Simulation summary

At the PET-OMat-S (machine-learned potential) level, molybdenum mononitride (P6₃/mmc) (-0.8% biaxial strain in the (0001) plane) shows an E_strain of 2.773 meV/atom and a mean in-plane stress σ∥ (positive = tensile) of -5.551 GPa. At the revPBE level, C49 zirconium disilicide (+0.5% biaxial strain in the (001) plane) shows a DOS within ~0.2 eV of EF of 0.228 states/eV per atom. According to MACE-MPA-0 (machine-learned potential), GaAl₂N₃ (Cm) (Cm order with 50% unlike pairs) has an energy per atom referenced to the Cm-ordered phase with 44% unlike pairs of -1.010 meV/atom. At the DFT-PBEsol level, W2MoO9 (Cmmm) (remark: doubtful: the gap is so narrow that the bands may be inverted) shows a me* of 0.22 mₑ. At the rigid-ion Morse (force field) level, ordered Sn₀.₅Ge₀.₅O₂ (Cmmm) (+1% biaxial strain in the (001) plane) shows a V/N of 10.8 Å3/atom. At the DFT (LDA) level, Zr8N5 (P-4m2) shows a DOS within ~0.4 eV of EF of 0.507 states/eV per atom. According to GFN1-xTB (tight binding), cubic TiS2 (Fd-3m) (+2.25% biaxial strain in the (001) plane, other dimensions held) (remark: without LO-TO splitting) has an ω_max(Γ) of 323 cm-1. According to PBE0, Ba₄Nb₂O₉ (P6₃/m) (+0.8% biaxial strain in the (0001) plane) has a calculated Eg of 5.94 eV. At the r2SCAN+rVV10 level, HfRu₂N₃ (P3̄m1) (remark: doubtful: it includes the strain energy of another functional's geometry) shows an enthalpy of formation of -0.43 eV atom⁻¹. At the GFN1-xTB (tight binding) level, ordered In₀.₂₅Ga₀.₇₅As (P3m1) shows a V/N of 24.3 Å3/atom. According to PET-MAD-S 1.6 (machine-learned potential), TaPbSe₂ (P6̄m2) (-3% uniaxial strain along [11-20]) has a V/N of 24.3 Å3/atom. When unstrained TaPbSe2 (P-6m2) is measured, the volume is 23.96 Å³/atom (diffraction). At the DFT-r2SCAN level, Ga₄I₇ (R3̄m) (on the lattice of Ga4Br7) shows a calculated lowest direct band-gap energy E_dir of 1.090 eV. At the DFT-r2SCAN level, SrSnO3 (Imma) shows a calculated Eg of 2.20 eV. In the lab, SrSnO3 (Pnma) shows a band gap of 4.16 eV. According to SevenNet-l3i5 (machine-learned potential), Ni3Cu3InBi (Pm) (+0.5% biaxial strain in the (001) plane) (remark: doubtful: it relaxed to a cell whose proportions differ from the given one's by over 8%) has a V/N of 14.6 Å3/atom. At the DFT-PBE level, SiGe (P-6m2) shows a V/N of 21.9 Å3/atom. At the DFT-PBEsol level, ScAlO3 perovskite (Pnma) (+3% uniaxial strain along [001], other dimensions held) shows a calculated lowest direct band-gap energy E_dir of 4.627 eV. According to DFT-PBE, Zn₃SO₂ (Cmc2₁) (+1% biaxial strain in the (001) plane) has a unit-cell parameter a of 10.54 Å, a cell parameter along the b axis of 6.030 Å, a lattice parameter c of 5.573 Å, a density of 4.879 g/cm³, a ⟨dNN⟩ of 2.079 Å and a shortest center-to-vertex distance in the Zn coordination polyhedron of 2.024 Å. According to MEAM (force field), Mn₂FeNi₉ (Cmmm) (remark: without LO-TO splitting) has an ω_max(Γ) of 311 cm-1. At the MACE-MPA-0 (machine-learned potential) level, NbWCr₂N₂ (P4/nmm) (+1.5% biaxial strain in the (100) plane, other dimensions held) shows an E_strain of 7.902 meV/atom and a mean in-plane stress σ∥ (positive = tensile) of 7.125 GPa. According to DFT-r2SCAN, NaAu2 (Fd-3m) (-1.5% biaxial strain in the (001) plane, other dimensions held) has an electronic density of states at the Fermi level N(EF) of 0.219 states/eV per atom, an E_strain of 5.391 meV/atom and a mean in-plane stress σ∥ (positive = tensile) of -2.991 GPa. At the DFT-PBE level, Ti2TaNbRu4 (P4/mmm) shows a DOS within ~0.2 eV of EF of 0.734 states/eV per atom. According to PBE+U, SrCa2V2O7 (Cmcm) has an enthalpy of formation of -3.00 eV atom⁻¹. According to DFT-PBEsol, MgCoO₂ (P3m1) (remark: not the ground state) has a maximum atom-resolved spin moment of 2.525 μ_B. At the PBE+D3 level, PbHgTe₂ (R3m) shows a V/N of 38.5 Å3/atom.